NaMg3AlMo5O20 (P-1): theory against experiment

### Volume
| source | value | notes |
|---|---|---|
| DFT-r2SCAN | 13.63 Å³/atom | calculated |
| lab | 13.68 Å³/atom | diffraction |